DFT results

Compound, Space group, System, Method, Result, observed
lithium magnesium phosphate (LiMgPO4), #146, -, DFT (r2SCAN), total magnetic moment per atom 0.0 μB per atom, -
SrPdO3, #61, -, hybrid DFT (HSE06), computed Eg (direct) 3.52 eV, -
La2CuInSe5, #36, -, r2SCAN+rVV10, mean atomic volume 24 Å3/atom, "La2CuInSe5 (Pnma): volume 24.26 Å³/atom (295 K, diffraction)"
MnFe3Si4, #146, -, DFT (r2SCAN), mean atomic volume 11 Å3/atom, -
Rb2Sr2Ca5, #164, -, r2SCAN+rVV10, interlayer slip barrier per unit area 0.15 meV/Å^2; sliding energy barrier (higher value if there are two interlayer gaps) 0.15 meV/Å^2, -
SbO(AsO4), #19, -, r2SCAN+rVV10, D_calc 4.69 g cm⁻³; formation energy with respect to competing phases -55 meV atom⁻¹; cohesive energy per atom 4.30 eV per atom, -
BaBi2O6, P-31m, -, vdW-DF-cx, formation energy from the elements -1.4 eV per atom, -
Sc8Hf2N9, #2, -, DFT (r2SCAN), G 157 GPa; Young's modulus 374 GPa, -
HfZr2Se6, #164, -, r2SCAN+D4, mean atomic volume 26 Å3/atom, -
LiZr2TaC2S2, #186, spin-paired calculation, DFT (r2SCAN), mean atomic volume 14 Å3/atom, -
Zr3SiC2, #194, (10-10) facet, DFT (r2SCAN), E_surf 1.8 J/m², -
Sr2Bi2O5, #11, -, "the study of doping limits (r2SCAN, against HSE06's band edges)", n-type doping limit below the CBM 0.21 eV, -
HgZn2BeTe4, #115, -, r2SCAN+rVV10, formation energy from the elements -0.4 eV per atom, -
Hg2Al2Hf9N6, #164, -, DFT (r2SCAN), bulk modulus B 178 GPa, -
Sc3HfCN4, #65, -, DFT (r2SCAN), mean atomic volume 14 Å3/atom, -
AlW3Te6, #44, -, r2SCAN+rVV10, D_calc 8.81 g cm⁻³; formation energy with respect to competing phases 201 meV atom⁻¹; cohesive energy per atom 4.40 eV per atom, -
Nb2ReRuAu2, #51, -, DFT (r2SCAN), computed electronic band gap 0.0 eV, -
W2Re3O2N8H5, Cm, -, hybrid DFT (HSE06), computed Eg (direct) 2.64 eV, -
LaB2C, #51, -, DFT (r2SCAN), bulk modulus B 138 GPa, -
NbSe3Br, #12, -, r2SCAN+rVV10, weighted surface energy γ̄ (Wulff shape) 0.19 J/m²; fractional area of the dominant set of symmetry-equivalent faces on the Wulff polyhedron 33 %; degree of flatness of the equilibrium particle shape 1.42; crystal elongation from the Wulff construction 1.7; degree of sphericity of the equilibrium crystal habit 0.85; E_f of a 5 nm nanoparticle -0.695 eV per atom, -
Ti3C2N, #164, (10-12) facet, the study of adsorption in HSE06 (starting from r2SCAN's structures), hydrogen adsorption energy calculated with the HSE06 hybrid functional -0.19 eV; chlorine adsorption energy calculated with the HSE06 hybrid functional -0.79 eV; difference in adsorption energies (H minus Cl) at the HSE06 level 0.59 eV, -
CuSi, #63, -, DFT (r2SCAN), D_calc 5.52 g cm⁻³; cohesive energy per atom 4.11 eV per atom; N(EF) 0.249 per eV per atom, -
CdZnSeS, #24, -, r2SCAN+rVV10, mean atomic volume 24 Å3/atom, -
MnThU3N8, #107, -, hybrid DFT (HSE06), computed Eg (direct) 0.90 eV, -
Zr2VMnGe2, #115, -, DFT (r2SCAN), D_calc 6.99 g cm⁻³; formation energy with respect to competing phases 15 meV atom⁻¹; cohesive energy per atom 5.22 eV per atom; N(EF) 0.33 per eV per atom, -
K9Hg5TlTe5, #82, "neutral vacant Te site (Va_Te), Te-rich regime", r2SCAN+rVV10, E_f 3.4 eV, -
Mn4Co4Rh4SnSb3, #99, -, DFT (r2SCAN), bulk modulus B 179 GPa, -
B3AsP2, #36, "gap: HSE06, wavelength: 589, thickness: 500", DFT (r2SCAN), computed Kane energy EP of the lowest direct interband transition 0.03 eV, -
Pb2WO5, #12, -, DFT (r2SCAN), static εr 18, "Pb2WO5 (phase not stated): static permittivity 16.4 (ceramic, microwave frequency)"
K2VSeO5F, #14, -, DFT (r2SCAN), self-trapping energy EST of a hole 0.98 eV; depth of the hole polaron level 2.58 eV, -
BaMg5Ge3, #62, -, r2SCANh, computed Eg (direct) 0.50 eV; computed energy gap including spin-orbit interaction 0.46 eV; D_calc 3.88 g cm⁻³; formation energy with respect to competing phases 5 meV atom⁻¹, -
tin monotelluride (SnTe), #62, (100) facet, r2SCAN+rVV10, E_surf 0.2 J/m², -